Simulation summary

## cubic Ba₆Ge₂₅ (space group P4₁32)
GGA-PBE results
sound velocity, longitudinal: 3.47 km s⁻¹
shear wave velocity: 1.94 km s⁻¹
Debye temperature: 216 K
expt.: Debye temperature = 240 K (type-IX clathrate, heat capacity)

## B2 RuSc
AM05 results
formation energy from the elements: -0.46 eV per atom
expt.: formation enthalpy = -89 kJ/mol (give or take 0.023, by direct synthesis calorimetry)

## beta-GeS₂
OFR2 results
theoretical smallest direct gap: 2.44 eV

## cubic Mg₂Si
r2SCAN+rVV10 results
isotropic modulus of rigidity: 51.5 GPa
Young's modulus (isotropic average): 120 GPa
Poisson coefficient ν in the isotropic approximation: 0.162
C11: 129 GPa
C12: 23.9 GPa
C13: 23.9 GPa
expt.: shear modulus = 47.6 GPa (Voigt average from measured stiffnesses), Young's modulus = 120 GPa (antifluorite), Poisson's ratio = 0.18, C11 = 121 GPa (300 K), C12 = 22 GPa (300 K)

## monoclinic Ba₂CuO₆Te (space group C2/m)
vdW-DF3-opt2 results
remark: without LO-TO splitting
highest phonon wavenumber at q = 0 (without LO–TO splitting): 642 1/cm

## strontianite (CO₃Sr)
HSE results
theoretical smallest direct gap: 6.50 eV

## β-Bi₂Mo₂O₉
GGA-PBE results
cell volume per atom: 15.5 Å3/atom
expt.: volume = 14.81 Å³/atom (diffraction)

## rock-salt EuS (space group Fm3̄m)
vdW-DF2 results
a: 6.018 angstrom
expt.: a = 5.97 Å (NaCl type, 298 K)

## tetragonal P₂S₈Zn₃ (space group P4̄n2)
HSE06+D3 results
theoretical smallest direct gap: 3.42 eV
expt.: band gap = 3.12 eV (optical)

## ferroelectric LiO₃Ta (space group R3c)
BEEF-vdW results
formation energy from the elements: -2.73 eV per atom
expt.: formation enthalpy = -2.9418 eV/atom (hexagonal, 298 K)

## hexagonal GaTi₂ (space group P6₃/mmc)
SCAN results
remark: in its own antiferromagnetic order
net magnetization: 0.00 μB/atom

## tetragonal Br₅CsPb₂
rev-vdW-DF2 results
formation energy from the elements: -1.20 eV per atom